DFT results

According to r2SCAN meta-GGA, Ni6 Sb1 Sn1 in P4/mmm, #123 has a mean atomic volume of 12.5 Å^3/atom. According to r2SCAN meta-GGA, F6 Fr2 Sc1 Tl1 in Fm-3m, #225 has a mean atomic volume of 21.0 Å^3/atom. At the r2SCAN meta-GGA level, Cr2 Mo1 N1 Pt1 in P4/mmm, #123 shows a mean atomic volume of 12.6 Å^3/atom. According to r²SCAN+rVV10, Ba1 Br6 In1 Rb1 in P-31c, #163 has a mean atomic volume of 38.9 Å^3/atom. According to r²SCAN+rVV10, Cl7 Cu2 K2 Tl1 in I4/mmm, #139 has a mean atomic volume of 23.5 Å^3/atom. At the r2SCAN meta-GGA level, Pd3 Sc2 Sn2 in R3m, #160 shows a mean atomic volume of 19.2 Å^3/atom. According to r2SCAN meta-GGA, C1 Rh1 Ti2 in R-3m, #166 has a mean atomic volume of 12.7 Å^3/atom. According to r²SCAN+U, ErNiO3 in P21/c has a mean atomic volume of 10.4 Å^3/atom. In the lab, it shows a volume of 10.52 Å³/atom (diffraction). According to r²SCAN+U, BaSr3Mn4O12 in P-6m2 has a mean atomic volume of 12.0 Å^3/atom. At the r2SCAN meta-GGA level, V4CoPt5 in Pmmm shows a mean atomic volume of 14.1 Å^3/atom. According to r2SCAN meta-GGA, Ir2 Pd1 V2 in P4/mbm, #127 has a mean atomic volume of 14.5 Å^3/atom. According to r2SCAN meta-GGA, Cd2 Eu1 in Imma, #74 has a mean atomic volume of 27.4 Å^3/atom. According to r2SCAN meta-GGA, Al5 Ca4 Si6 in Cmc2₁, #36 has a mean atomic volume of 20.9 Å^3/atom. At the r2SCAN meta-GGA level, Al1 Cs1 O8 Se2 in P-3, #147 shows a mean atomic volume of 16.0 Å^3/atom. At the r2SCAN meta-GGA level, Al2 Pt4 Y3 in C2/m, #12 shows a mean atomic volume of 20.4 Å^3/atom. At the r2SCAN meta-GGA level, Ba3Pt4Zn7 in C2/m shows a mean atomic volume of 22.1 Å^3/atom. According to r2SCAN meta-GGA, As2 Ca1 Ni1 in P4/nmm, #129 has a mean atomic volume of 19.1 Å^3/atom. At the r²SCAN+U level, Ac1 Fe2 O8 Sr3 in Amm2, #38 shows a mean atomic volume of 13.7 Å^3/atom. At the r²SCAN+U level, FePaSi2O8 in I-4m2 shows a mean atomic volume of 11.3 Å^3/atom. At the r2SCAN meta-GGA level, Ag1 Au2 Ca1 In3 Y2 in Amm2, #38 shows a mean atomic volume of 23.1 Å^3/atom. At the r2SCAN meta-GGA level, NaRuF6 in R-3 shows a mean atomic volume of 14.6 Å^3/atom. At the r2SCAN meta-GGA level, Ca2 Na1 Pu1 S4 in P2/m, #10 shows a mean atomic volume of 23.3 Å^3/atom. At the r2SCAN meta-GGA level, Mg1 Y2 Zn4 in C2/m, #12 shows a mean atomic volume of 19.9 Å^3/atom. At the r2SCAN meta-GGA level, Sc3PdAl3Sn2 in P-62m shows a mean atomic volume of 19.6 Å^3/atom. At the r²SCAN+U level, BiMnPaO6 in P312 shows a mean atomic volume of 13.3 Å^3/atom. According to r2SCAN meta-GGA, Fe8 Mo1 W3 in P3m1, #156 has a mean atomic volume of 12.9 Å^3/atom. At the r2SCAN meta-GGA level, EuAl3CmO7 in Cmm2 shows a mean atomic volume of 13.2 Å^3/atom. According to r2SCAN meta-GGA, Ce3 Li5 S8 in R-3m, #166 has a mean atomic volume of 20.8 Å^3/atom. At the r2SCAN meta-GGA level, Ir3 Ru1 Y4 in P4/mmm, #123 shows a mean atomic volume of 19.8 Å^3/atom. According to r²SCAN+U+rVV10, Cl2 Cr1 O2 V1 in Pmm2, #25 has a mean atomic volume of 16.1 Å^3/atom. At the r²SCAN+U level, Ag3 Cl6 I2 Pu1 in C2/m, #12 shows a mean atomic volume of 28.9 Å^3/atom. According to r2SCAN meta-GGA, Na1 Np3 O12 Rb2 in R-3m, #166 has a mean atomic volume of 18.0 Å^3/atom.